Within PBE, Bi2O2Te (#139) (on the lattice of Bi2O2Se) (remark: doubtful: the gap is so narrow that the bands may be crossed or inverted) is found to have a calculated smallest direct gap of 1.367 eV.
inverse perovskite Ti3InC was studied in AM05, where its volume equals 15 Å³ per atom.
Within mBJ, Li2PBiO6 (#146) (remark: doubtful) is found to have a hole mass (harmonic mean over directions) of 3.785 m_e.
A sheet of SnPt2S2Te3Se (-1.2% uniaxial strain along a shortest lattice vector) was studied in r2SCAN+rVV10, where its hole mass (harmonic mean over directions) equals 0.603 m_e, its energy relative to the unstrained cell equals 1.373 meV/atom and its uniaxial stress, positive in tension equals -0.852 N/m.
Within PBE, PbZnO2 (#129) (remark: doubtful: it includes the strain energy of another functional's geometry) is found to have a formation energy of -1.1 eV per atom.
ordered SnSSe0.75Te0.25 (#6) was studied in LDA (remark: doubtful: it includes the strain energy of another functional's geometry), where its formation energy equals -0.4 eV per atom.
Within AM05, α-CsCl (Pm-3m) is found to have a volume of 36 Å³ per atom. In experiments on it, the volume is 35.04 Å³/atom (diffraction).
Within LDA, Ba3SrTa2O9 (#164) is found to have an electron effective mass of 0.74 electron masses.
BaFe2V2O8 (#1) was studied in PBE+U, where its magnetic moment equals 0.6 μB per atom.
ordered Mg0.5Zn0.5S0.5Se0.5 (#156) (+3% biaxial strain in the (0001) plane, other dimensions held) was studied in PBE, where its calculated smallest direct gap equals 1.508 eV.
Within PET-MAD-S 1.6 (machine-learned potential), InS (#225) is found to have a longitudinal speed of sound in a polycrystal of 3.982 km/s, a transverse speed of sound in a polycrystal of 2.126 km/s and an elastic Debye temperature of 250.8 K.
Within PBE+D3, AlCu (Pm-3m) (remark: doubtful: it includes the strain energy of another functional's geometry) is found to have a formation energy of -0.2 eV per atom. In the lab, AlCu (η2, C2/m) shows a formation enthalpy of -39.9 kJ/mol, or -0.207 eV/atom.
LiCoAsO4 (Pnma) was studied in r²SCAN, where its magnetic moment equals 0.0 μB per atom.
Within PBE, spinel CuCr2S4 is found to have a density of states within about 0.4 eV of the Fermi level of 0.407 states/eV per atom, a spin polarisation near the Fermi level of 81.28 % and a largest spin moment on one atom of 2.712 μB.
SiO2 (#82) (+1.5% biaxial strain in the (110) plane) was studied in PBE, where its calculated smallest direct gap equals 5.529 eV. As measured, unstrained SiO2 (P42/mnm) has an optical gap of 8.75 eV (single crystal, 290 K, optical absorption threshold).
ordered Si0.5Ge0.5 (#164) was studied in PET-OMat-S (machine-learned potential), where its lowest optical phonon at the zone centre (negative if imaginary) equals 56.29 cm⁻¹.
ordered In0.8Al0.2As0.6Sb0.4 (#8) was studied in PBEsol, where its volume equals 29 Å³ per atom.
Within PBE, SrPbTi2O6 (#123) (-1.2% biaxial strain in the (001) plane) is found to have a strain normal to the (001) plane of 0.925 %.
Within HSE06, ordered Hg0.5Cd0.5Se (#156) (at 3 GPa) is found to have a calculated smallest direct gap of 0.307 eV.
Within PBEsol, Ba3Zr2SnO9 (Pmm2) (on the lattice of Ba3Ti2SnO9) is found to have a mean distance to the nearest neighbour of 2.173 Å and a mean distance from the Zr site to its 6 nearest neighbours of 2.023 Å.
Within HSE06@PBE, alpha-HgS (-2.25% biaxial strain in the (10-10) plane, other dimensions held) is found to have a calculated smallest direct gap of 1.792 eV. Experimentally, unstrained HgS (red HgS, P3121) has a band gap of 2.1 eV.
TiAl (#187) (at 12 GPa) was studied in AM05 (remark: without LO-TO splitting), where its highest zone-center phonon equals 399 cm⁻¹.
CaMnSe3 (#87) (+0.75% biaxial strain in the (110) plane) was studied in SevenNet-l3i5 (machine-learned potential) (remark: not the ground state; doubtful: it relaxed to a cell whose proportions differ from the given one's by over 8%), where its energy relative to the unstrained cell equals 0.782 meV/atom and its mean in-plane stress, positive in tension equals 0.728 GPa.
B2 CoFe (#221) was studied in r²SCAN, where its magnetic moment equals 2.4 μB per atom. Experiment gives it a saturation moment per atom of 2.5 μB (0 K).
Within MS2, Pb2OFCl (Cmme) (remark: doubtful: it includes the strain energy of another functional's geometry) is found to have a formation energy of -1.5 eV per atom.
face-centered cubic Pt was studied in SCAN, where its calculated band gap equals 0.0 eV. As measured, it has a band gap of 0 eV (a metal, no gap).
Within PBEsol, PdPt5Ge3 (#38) (at 12 GPa) is found to have a volume of 14 Å³ per atom.
Within PBEsol, SnCdSe2 (#123) (-2.4% uniaxial strain along [001]) is found to have a density of states within about 0.2 eV of the Fermi level of 0.195 states/eV per atom.
Within r2SCAN+rVV10, Mg3GaAlO6 (#160) (+1.5% uniaxial strain along [0001], other dimensions held) is found to have an electron effective mass of 0.36 electron masses.
Fe2CoNi (#123) (-2.25% uniaxial strain along [100], other dimensions held) was studied in PBEsol, where its density of states at the Fermi level equals 1.221 states/eV per atom, its mean Fermi velocity equals 2.812 10⁵ m/s, its spin polarisation near the Fermi level equals -19.09 %, its largest spin moment on one atom equals 2.423 μB, its energy relative to the unstrained cell equals 4.018 meV/atom and its uniaxial stress, positive in tension equals -4.067 GPa.
Within LDA, a sheet of MoReS3Se (+0.75% uniaxial strain along a shortest lattice vector) is found to have a calculated band gap of 0.0 eV.
Within PBE, Mn6IrAu (P-6m2) (remark: doubtful) is found to have a density of states within about 0.2 eV of the Fermi level of 0.559 states/eV per atom.